{"formula": "AlN (aluminium nitride)", "case": "(10-10)-oriented film, about 8 Å thick", "xc": "HSE06@PBE", "electron affinity (EA) [eV]": 2.7}
{"formula": "SnTiSrBaO₆", "sg": "F-43m", "case": "K replacing Ba, 1 in 4", "xc": "PET-OMat-S (machine-learned potential)", "substitution energy [eV]": 3.7}
{"formula": "GaAlNAs", "sg": "P3m1", "case": "(11-20) surface, 7.0 Å film", "xc": "DFT (PBEsol)", "ionization energy [eV]": 4.9}
{"formula": "NbTa₄HfN₆", "sg": "Cm", "xc": "DFT (PBE)", "calculated density [g cm⁻³]": 13.60, "average nearest-neighbor distance [Å]": 2.190, "lattice parameter a [Å]": 16.25, "unit-cell edge length b [Å]": 3.110, "lattice parameter c [Å]": 5.511, "conventional unit-cell parameter β [°]": 108.8}
{"formula": "MoWS₄", "case": "neutral W antisite on the Mo site in a sheet, 36-atom cell", "xc": "BLYP", "ionization energy [eV]": 5.6}
{"formula": "InSc₂", "case": "(10-10)-oriented film, about 9 Å thick, with Hf for the outermost Sc", "xc": "hybrid DFT (HSE06)", "remark": "doubtful: this k-mesh is coarse for a metal", "work function Φ [eV]": 3.8}
{"formula": "SrFe₂As₂ (strontium iron arsenide)", "sg": "I4/mmm", "lab value": "volume = 19.04 Å³/atom (diffraction)", "xc": "DFT (PBE)", "remark": "doubtful", "atomic volume [Å^3/atom]": 18}
{"formula": "Ni₂LuGe₂", "sg": "I4/mmm", "case": "(1 0 0) surface, 8.1 Å film", "xc": "DFT (PBE)", "work function Φ [eV]": 4.3}
{"formula": "β-molybdenum digermanide", "sg": "I4/mmm", "case": "Ga replacing Ge, 1 in 18", "xc": "DFT (PBE)", "lattice parameter a [Å]": 3.331, "lattice parameter c [Å]": 8.296, "average distance from the dopant site to its 10 nearest neighbors [Å]": 2.748, "change in cell volume per atom [%]": -0.010}
{"formula": "Al₄TaTi", "sg": "Amm2", "case": "(0 1 0) surface, 3.9 Å film", "xc": "DFT (PBE)", "average nearest-neighbor distance [Å]": 2.702, "extent of the slab's atomic coordinates along the surface normal [Å]": 2.257, "shortest nearest-neighbor distance [Å]": 2.610}
{"formula": "YLa₃O₄I₄", "sg": "I4mm", "xc": "SevenNet-l3i5+D3(BJ) (machine-learned potential)", "E_f [eV/atom]": -3.0}
{"formula": "rock-salt sodium iodide", "lab value": "volume = 33.90 Å³/atom (diffraction)", "xc": "PET-OMat-S+D3(BJ) (machine-learned potential)", "atomic volume [Å^3/atom]": 32}
{"formula": "CuPtTe₂", "sg": "P4/mmm", "xc": "LAK", "average DOS within approximately ±0.4 eV of the Fermi level [states/eV per atom]": 0.496}
{"formula": "Ga6PAs5", "sg": "P3m1", "xc": "DFT (LDA)", "lattice parameter a [Å]": 3.942, "lattice parameter c [Å]": 19.30}
{"formula": "WMoSe4", "sg": "P-6m2", "case": "Nb substituting for Mo, under -1.2% of biaxial strain in the (0001) plane, 1 in 4", "xc": "PET-OMat-S+D3(BJ) (machine-learned potential)", "substitution energy [eV]": -0.5}
{"formula": "CoFe", "sg": "Imma", "case": "(001) surface, 4.0 Å film", "xc": "DFT (PBE)", "E_surf [J m⁻²]": 2.2}
{"formula": "Cu2Zn", "sg": "I4/mmm", "xc": "DFT (r2SCAN)", "average DOS within approximately ±0.2 eV of the Fermi level [states/eV per atom]": 0.282}
{"formula": "GaTlSSe", "case": "2D sheet", "xc": "PBE+D3(BJ)", "remark": "doubtful", "electron affinity (EA) [eV]": 4.9}
{"formula": "ZrHfS₄", "sg": "C2/m", "case": "2D sheet, 1 layer", "xc": "vdW-DF-cx", "electron affinity (EA) [eV]": 5.3}
{"formula": "Sn₂MgO₃", "sg": "Cmc2₁", "case": "2D sheet, 2 layers", "xc": "PBE+D3(BJ)", "cleavage energy [J m⁻²]": 0.4}
{"formula": "Bi₂SbTe₃", "sg": "P3m1", "case": "neutral Bi vacancy (site 2 of 4), 36-atom cell", "xc": "PBE+D3(BJ)", "average nearest-neighbor outward relaxation at the defect site [Å]": -0.070, "greatest distance moved by any host atom [Å]": 0.220}
{"formula": "InSc₂YN₄", "sg": "I4/mmm", "xc": "PET-MAD-S 1.6 (machine-learned potential)", "incompressibility [GPa]": 181}
{"formula": "Al₄GaInSc₂O₁₂", "sg": "P1", "xc": "MACE-MPA-0 (machine-learned potential)", "E_f [eV/atom]": -2.9}
{"formula": "MoVNbO₈", "sg": "Cm", "case": "F replacing O (site 5 of 8), 6.25% F", "xc": "rSCAN", "net spin magnetisation per cell [Bohr magnetons]": 1, "maximum site-projected spin moment [Bohr magnetons]": 0.876}
{"formula": "CuNaSe", "sg": "P4/nmm", "case": "(1 0 0) surface, 4.0 Å film", "xc": "revPBE", "ionization energy [eV]": 2.5}
{"formula": "Co₃Mn", "sg": "P4/mmm", "case": "(1 1 0) surface, 7.9 Å film", "xc": "DFT (PBEsol)", "work function Φ [eV]": 4.9}
{"formula": "MoWTe₄", "sg": "Cm", "xc": "SevenNet-0+D3(BJ) (machine-learned potential)", "lowest optical-branch frequency at the BZ center (negative for an imaginary mode) [1/cm]": 45.52}
{"formula": "NiSi (nickel monosilicide)", "sg": "Pmmn", "case": "neutral Si antisite on the Ni site, 32-atom cell", "xc": "DFT (r2SCAN)", "average DOS within approximately ±0.4 eV of the Fermi level [states/eV per atom]": 0.343}
{"formula": "GaInPAs", "sg": "P3m1", "xc": "DFT (PBEsol)", "lattice parameter a [Å]": 4.056, "lattice parameter c [Å]": 6.743, "calculated density [g cm⁻³]": 5.020, "average nearest-neighbor distance [Å]": 2.472, "shortest nearest-neighbor distance [Å]": 2.445}
{"formula": "BeCd₅S₃Se₃", "sg": "P3m1", "case": "Cl replacing S (site 1 of 3), 1 in 12", "xc": "DFT (r2SCAN)", "lattice parameter a [Å]": 4.137, "lattice parameter c [Å]": 20.59, "average distance from the dopant site to its 4 nearest neighbors [Å]": 2.751, "change in cell volume per atom [%]": 1.210}
{"formula": "Cu₂TiMg", "sg": "P4/mmm", "case": "(1 1 0) surface, 4.4 Å film", "xc": "DFT (PBE)", "average nearest-neighbor distance [Å]": 2.527, "extent of the slab's atomic coordinates along the surface normal [Å]": 2.608, "shortest nearest-neighbor distance [Å]": 2.448}
{"formula": "CaAl2Si2-type BaCd2As2", "sg": "P-3m1", "case": "(10-11) surface, 10.6 Å film", "xc": "DFT (r2SCAN)", "electron affinity (EA) [eV]": 2.9}